Computed values

Within PBEsol, Hf2Zr2Pt3Au (P1) is found to have a volume of 18.5 Å³ per atom. Within HSE06, Na2BeGeSb2 (P3m1) is found to have a volume of 25.8 Å³ per atom. Within PET-OMAD-S (machine-learned potential), Sn₇C₃ (Cm) is found to have a volume of 23.6 Å³ per atom. Within r2SCAN, Sr₄MgZn₃Ge₄ (Pmm2) is found to have a volume of 25.2 Å³ per atom. Within r2SCAN+D3(BJ)-ATM, C₄H₂N₄S₄ (C2/c) is found to have a volume of 14.5 Å³ per atom. In experiments on it, the volume is 15.05 Å³/atom (291 K, diffraction). Cu3Ag (I4/mmm) was studied in HISS, where its volume equals 13.5 Å³ per atom. α-NbO2 (I41/a) was studied in SevenNet-l3i5 (machine-learned potential), where its volume equals 12.2 Å³ per atom. In the lab, it shows a volume of 11.72 Å³/atom (diffraction). Within PET-MAD-S 1.6 (machine-learned potential), PbHgSeTe (P3m1) is found to have a volume of 37.7 Å³ per atom. Y2H2BrI3 (P-3m1) (P-3m1 order with 5% unlike pairs) was studied in HSE06+D3, where its volume equals 25.9 Å³ per atom. Within SevenNet-l3i5 (machine-learned potential), K₃TeO₃F₃ (R3) is found to have a volume of 18.1 Å³ per atom. Within GFN1-xTB (tight binding), hcp Ru (P6₃/mmc) is found to have a volume of 14.1 Å³ per atom. In the lab, Ru (P63/mmc) shows a volume of 13.57 Å³/atom (diffraction). Within r2SCAN, Ta₈Ni₃Pt (Ibam) is found to have a volume of 16.0 Å³ per atom. Pd₂Cu₂Sn (C2/m) (under biaxial strain of +1% in the (001) plane) was studied in PBEsol, where its volume equals 14.5 Å³ per atom. Within EAM (force field), FeCo₄Pd₂Pt₃ (Pmm2) (5 GPa) is found to have a volume of 12.7 Å³ per atom. TeS (P6₃/mmc) was studied in PET-MAD-S 1.6 (machine-learned potential) (remark: doubtful: it relaxed to a cell whose proportions differ from the given one's by over 8%), where its volume equals 23.6 Å³ per atom. Within BEEF-vdW, B2 TiRu is found to have a volume of 14.7 Å³ per atom. As measured, it has a volume of 14.42 Å³/atom (diffraction).